WHfS2Te2 [P-6m2] (-1% biaxial strain in the (0001) plane) was studied in rev-vdW-DF2, where its volume equals 23.2 A^3/atom.
GeBi$_{2}$Sb$_{2}$Te$_{7}$ [No. 164] was studied in rev-vdW-DF2 (remark: doubtful: the gap is so narrow that the bands may be inverted), where its directionally averaged hole effective mass (harmonic mean) equals 0.051 m_e.
Within r2SCAN, an ultrathin sheet of HfSrSe$_{6}$ (remark: doubtful: it includes the strain energy of another functional's geometry) is found to have a formation energy per atom of -0.95 eV atom⁻¹.
Within HSE06@PBE, ordered Mg$_{0.75}$Zn$_{0.25}$O [No. 25] ((010)-plane biaxial strain: +1.5%, cell clamped out of plane) is found to have a theoretical direct gap E$_{g}$,dir of 4.335 eV.
TaTiCN [No. 8] was studied in PET-MAD-S 1.6 (machine-learned potential), where its formation energy per atom equals -1.27 eV atom⁻¹.
Within r²SCAN+rVV10, a two-dimensional crystal of HfS2TaTe2 (ε_biax = +1% in plane) is found to have a density of states within about 0.2 eV of the Fermi energy of 0.467 states/eV per atom, a strain-induced change in total energy of 1.684 meV atom⁻¹ and a mean in-plane stress (σ$_{xx}$ + σ$_{yy}$)/2 (negative in compression) of 0.835 N/m.
VMoS$_{4}$ [No. 187] ((0001)-plane biaxial strain: -2.4%, cell clamped out of plane) was studied in PBE+D3(BJ), where its average nearest-neighbor distance equals 2.351 Å, its shortest S–neighbor distance in the first coordination shell equals 2.320 Å and its longest S–neighbour distance in the first coordination sphere equals 2.381 Å.
HgYCsSe$_{3}$ [No. 63] (biaxial ε$_{∥}$ = -1%, (001) plane) was studied in PET-OMat-S (machine-learned potential), where its strain-induced change in total energy equals 1.035 meV atom⁻¹ and its average in-plane stress (σ$_{xx}$ + σ$_{yy}$)/2 (tensile > 0) equals -0.515 GPa.
Within GFN1-xTB (tight binding), 4H-SiC [P63mc] (+0.5% biaxial strain in the (10-10) plane) is found to have a strain-induced change in total energy of 0.793 meV atom⁻¹ and an average in-plane stress (σ$_{xx}$ + σ$_{yy}$)/2 (tensile > 0) of 2.243 GPa.
Within MACE-MPA-0 (machine-learned potential), PdNi [No. 221] is found to have a volume of 13.4 A^3/atom.
Within vdW-DF2, anti-Ruddlesden-Popper Sr4Sb2O [I4/mmm] (+6.75% shear strain between [100] and [001]) is found to have a strain-induced change in total energy of 11.18 meV atom⁻¹ and a shear component of the stress tensor of 1.644 GPa.
ordered Sc$_{0.5}$In$_{0.5}$N [No. 166] (+2.4% [1$\bar{1}$00] uniaxial strain) was studied in r2SCAN, where its strain-induced change in total energy equals 6.619 meV atom⁻¹ and its uniaxial normal stress (compression negative) equals 7.463 GPa.
cubic potassium calcium fluoride was studied in PBEsol, where its isotropic Poisson ratio (VRH) equals 0.284, its aggregate compressional wave velocity V$_{P}$ equals 5.807 km/s, its transverse wave speed c$_{T}$ in a polycrystalline solid equals 3.187 km/s and its elastic Debye temperature θ$_{D}$ equals 409.9 K.
Within r²SCAN+D3(BJ), In$_{3}$YO$_{6}$ [No. 146] is found to have a volume of 13.1 A^3/atom.
Within PBEsol, Sn$_{4}$Ni$_{3}$Co$_{3}$S$_{4}$ [No. 8] is found to have a volume of 15.3 A^3/atom.
Within r2SCAN, MoW$_{2}$ [No. 69] (-0.75% [010] uniaxial strain) is found to have a volume of 15.8 A^3/atom.
Within PBE, an ultrathin sheet of germanium selenide is found to have a directionally averaged hole effective mass (harmonic mean) of 0.117 m_e.
FeNaCs$_{2}$F$_{6}$ [No. 225] was studied in r2SCAN (remark: doubtful: the cell isn't fully relaxed), where its net magnetic moment μ equals 0.50 μ_B/atom.
TaVO$_{4}$ [No. 115] was studied in PBE+U, where its directionally averaged hole effective mass (harmonic mean) equals 4.308 m_e and its maximum local spin moment equals 1.940 μB.
Within PBEsol, InScO$_{3}$ [No. 155] is found to have an a of 5.408 Å, a c of 14.47 Å, a ρ$_{calc}$ of 5.649 g/cm^3 and an average nearest-neighbor distance of 2.096 Å.
Ni$_{2}$PdFe [No. 160] was studied in MACE-MPA-0 (machine-learned potential), where its volume equals 12.6 A^3/atom.
ordered MoSe$_{1.25}$Te$_{0.75}$ [No. 6] (biaxial ε$_{∥}$ = -1%, (001) plane) was studied in PBE+D3(BJ), where its volume equals 21.2 A^3/atom.
Within PBEsol, ZnCdSi$_{2}$O$_{6}$ [No. 146] (+3% [1$\bar{1}$00] uniaxial strain) is found to have a volume of 9.9 A^3/atom.
Measurements on unstrained SiO2 (P42/mnm) find an optical gap of 8.75 eV (single crystal, 290 K, optical absorption threshold). Within HSE06@PBE, alpha-cristobalite SiO2 [P41212] (+2% biaxial strain in the (100) plane, other dimensions held) is found to have a theoretical direct gap E$_{g}$,dir of 7.346 eV.
potassium tetrafluoroaluminate [No. 119] was studied in PBE+SOC (remark: doubtful: it includes the strain energy of another functional's geometry), where its formation energy per atom equals -3.33 eV atom⁻¹.
Within PBE, InGaN2 [P3m1] (at 6 GPa) is found to have a lowest optical phonon frequency at Γ (imaginary shown as negative) of 102.5 1/cm.
Within r²SCAN+SOC, YCN [No. 12] (remark: doubtful: it includes the strain energy of another functional's geometry) is found to have a formation energy per atom of -0.76 eV atom⁻¹.
Within PBE, PbGe7 [P3m1] is found to have an a of 4.168 Å, a c of 13.88 Å, a ρ$_{calc}$ of 5.689 g/cm^3, an average nearest-neighbor distance of 2.535 Å, a shortest Pb–neighbor distance in the first coordination shell of 2.685 Å and a longest Pb–neighbour distance in the first coordination sphere of 2.765 Å.
Within PBE, RuZrSr$_{2}$O$_{6}$ [No. 123] is found to have a ρ$_{calc}$ of 5.693 g/cm^3, an average nearest-neighbor distance of 2.174 Å, an a of 4.079 Å, a c of 8.127 Å and an average Ru-site bond length (6 nearest neighbors) of 2.017 Å.
Pd3Nb2S8 [Pbam] was studied in r²SCAN+rVV10, where its theoretical direct gap E$_{g}$,dir equals 0.967 eV.
Within r2SCAN, Nb$_{2}$TaZr$_{2}$N$_{5}$ [No. 44] (+3% [100] uniaxial strain) is found to have a longest N–neighbour distance in the first coordination sphere of 2.314 Å and a mean strain normal to the load axis of -0.958 %.
A sheet of GeTe was studied in HSE06@PBE, where its theoretical VBM–CBM gap equals 1.15 eV.